Simulation summary

Within r2SCAN0, BaMg₂P₂O₈ (#14) (without spin polarization) is found to have a calculated min. direct gap of 7.87 eV and a calculated density of 3.39 g cm⁻³. Within HSE06, GaDy₃O₆ (#36) (remark: 4f levels left out) is found to have a calculated min. direct gap of 5.49 eV. V₂GaK₃O₈ (#164) was studied in HSE06, where its calculated min. direct gap equals 4.98 eV and its calculated band gap with SOC equals 4.98 eV. Within PBE0, olivine-type GdNaGeO₄ is found to have a calculated min. direct gap of 6.26 eV, a calculated band gap with SOC of 6.16 eV, a calculated density of 5.25 g cm⁻³ and a formation energy ΔEcp relative to the most competing phases of -32 meV per atom. Within HSE06, Al₂HgTe₄ (#82) is found to have a calculated min. direct gap of 1.96 eV and a calculated band gap with SOC of 1.66 eV. Ca₂SrAs₂ (#164) was studied in HSE06, where its calculated min. direct gap equals 2.39 eV and its calculated band gap with SOC equals 2.16 eV. Within HSE06, In₂AgAsS₂ (#119) is found to have a calculated min. direct gap of 0.80 eV and a calculated band gap with SOC of 0.76 eV. Within HSE06, cristobalite-like GeSe2 (I-42d) is found to have a calculated min. direct gap of 2.71 eV and a calculated band gap with SOC of 2.30 eV. In experiments on GeSe2 (P21/c), the band gap is 2.5 eV (crystalline). In experiments on GeSe2 (amorphous, glass), the optical gap is 2.24 eV (approximate). YGG (Ga₅Y₃O₁₂) was studied in HSE06, where its calculated min. direct gap equals 5.35 eV and its calculated band gap with SOC equals 5.34 eV. In the lab, it shows a band gap of 6.6 eV (garnet, 298 K). AlGaAu₂Se₄ (#82) was studied in HSE06, where its calculated min. direct gap equals 0.73 eV and its calculated band gap with SOC equals 0.67 eV. Within HSE06, monoclinic NiP₂ (#15) is found to have a calculated min. direct gap of 1.50 eV. Experiment gives NiP2 (C2/c) a band gap of 0.5 eV (monoclinic, polycrystal, thermal gap extrapolated to 0 K, resistivity vs temperature). V₂ScYO₈ (#119) was studied in HSE06, where its calculated min. direct gap equals 4.31 eV and its calculated band gap with SOC equals 4.31 eV. TiGe2O6 (C2/c) was studied in HSE06, where its calculated min. direct gap equals 5.27 eV, its calculated band gap with SOC equals 5.21 eV, its calculated density equals 4.14 g cm⁻³ and its formation energy ΔEcp relative to the most competing phases equals 26 meV per atom. Zn₂TeS (#8) was studied in HSE06, where its calculated min. direct gap equals 2.16 eV and its calculated band gap with SOC equals 2.04 eV. When ZnS0.5Te0.5 (alloy) is measured, the band gap is 2.36 eV. Within HSE06, Magnéli phase V₆O₁₁ is found to have a calculated min. direct gap of 1.25 eV, a calculated density of 4.69 g cm⁻³ and a formation energy ΔEcp relative to the most competing phases of 20 meV per atom. Within HSE06, SnGaInO₅ (#10) is found to have a calculated min. direct gap of 3.29 eV, a calculated band gap with SOC of 3.29 eV, a calculated density of 6.22 g cm⁻³ and a formation energy ΔEcp relative to the most competing phases of 9 meV per atom. Within r2SCAN+U+rVV10, MoBr₂Cl (#59) is found to have a calculated min. direct gap of 3.35 eV and a calculated band gap with SOC of 3.12 eV. Within HSE06, MnHg₄Te₄S (#82) is found to have a calculated min. direct gap of 0.71 eV. Within HSE06, BaCsPS₄ (#62) is found to have a calculated min. direct gap of 3.51 eV and a calculated band gap with SOC of 3.48 eV. Within HSE06+D3, BeCu₂GeTe₄ (#82) is found to have a calculated min. direct gap of 1.23 eV, a calculated band gap with SOC of 0.65 eV, a calculated density of 6.12 g cm⁻³ and a formation energy ΔEcp relative to the most competing phases of -10 meV per atom. BiSr₃P (#14) was studied in HSE06, where its calculated min. direct gap equals 0.99 eV and its calculated band gap with SOC equals 0.64 eV. Within HSE06, InBi₃S₆ (#11) is found to have a calculated min. direct gap of 1.81 eV and a calculated band gap with SOC of 1.41 eV. CuAu-ordered GaInP₂ was studied in HSE06, where its calculated min. direct gap equals 1.76 eV and its calculated band gap with SOC equals 1.72 eV. In experiments on Ga0.5In0.5P (alloy, F-43m), the band gap is 1.9 eV (298 K, direct, random alloy (disordered Ga/In)). In experiments on GaInP2 (alloy, F-43m), the band gap is 1.9 eV (295 K). Within r2SCAN+U, Pb3ZrTi2O9 (Pmm2) is found to have a calculated min. direct gap of 2.84 eV.